DFT results

Compound, Symmetry, System, Method, Remark, Result, measured
Ac-Zn-Sn compound Ac2ZnSn, "Fm-3m, No. 225", -, PET-OMat-S (machine-learned potential), -, polycrystalline shear modulus in the Voigt-Reuss-Hill approximation 16.37 GPa; Hill Young's modulus E_H 43.42 GPa; elastic tensor component C11 55.02 GPa; elastic tensor component C12 35.03 GPa; elastic tensor component C44 22.78 GPa; ν_H 0.326, -
ScLuTi2O6, P-3m1, +0.8% biaxial strain in the (10-10) plane, GGA-PBE, -, magnetization M 0.11 μB per atom, -
CrFePt2, P4/mmm, -, PET-OMat-S (machine-learned potential), -, elastic tensor component C44 170.6 GPa; highest Γ-point phonon frequency of the simulation cell 293.0 cm-1; ν_H 0.172; longitudinal acoustic velocity (polycrystalline average) 4.746 km/s; transverse acoustic velocity v_T in polycrystalline form 2.988 km/s; Debye temperature derived from elastic moduli 413.1 K, -
Al3NP2, "P3m1, No. 156", -, r²SCAN, -, K_0 108 GPa, -
ordered W0.5Mo0.5Se1.5Te0.5, "P3m1, No. 156", -0.75% axial strain in the [1-100] direction, HSE06@PBE, -, theoretical lowest direct band-gap energy E_dir 1.640 eV, -
HfMo2C2Si, "P3m1, No. 156", -, GGA-PBE, -, density ρ 8.943 g/cc; average nearest-neighbour interatomic distance 2.249 angstrom; cell parameter a 3.150 angstrom; c-axis length 9.130 angstrom; first-shell ⟨d⟩ at the Mo site 2.177 angstrom, -
MgZn2O3, P3m1, P3m1 order with 17% unlike pairs, HSE06@PBE, -, theoretical band gap 3.00 eV, "MgZn2O3 (alloy, P63mc): band gap = 3.99 eV (film, optical transmission)"
AlCo, C2/m, -, r²SCAN, -, magnetization M 0.48 μB per atom, -
BaNCOCl, "P2_1/m, No. 11", -, SevenNet-l3i5 (machine-learned potential), -, frequency of the lowest Γ-point optical mode (negative values denote imaginary frequencies) 49.97 cm-1, -
SnPtS2Se2, "P3m1, No. 156", +2.25% [11-20]/[0001] shear strain, SevenNet-l3i5+D3(BJ) (machine-learned potential), -, E(ε) − E(0) 0.712 meV/atom; σ_shear 0.488 GPa, -
InGa2Al2As5, I-4m2, +3% biaxial strain in the (001) plane, GGA-PBEsol, -, atomic volume 24.5 Å^3/atom, -
SrAl2SnO6 (strontium aluminum tin oxide), "R32, No. 155", -, GGA-PBE, doubtful: it includes the strain energy of another functional's geometry, heat of formation -2.37 eV atom⁻¹, -
ordered KCd0.5Hg0.5Br3, "P4/mmm, No. 123", 4.5 GPa, GGA-PBE, -, electronic density of states near the Fermi level (within about 0.2 eV) 0.044 states/eV per atom, -
CdTeMoO6, -, "isolated sheet, in-plane ε_xx = ε_yy = +0.5%", HSE06@PBE, -, theoretical lowest direct band-gap energy E_dir 4.926 eV, -
zinc telluride, "F-43m, No. 216", -, GGA-PBE, -, heat of formation -0.47 eV atom⁻¹, formation enthalpy = -28.1 kcal/mol (298 K)
zirconium silicate, "I4_1/amd, No. 141", "+1.5% strain along [001], no Poisson relaxation", GGA-PBEsol, -, average nearest-neighbour interatomic distance 1.723 angstrom; shortest Zr nearest-neighbour distance 2.131 angstrom; longest Zr bond length in the first coordination shell 2.293 angstrom, -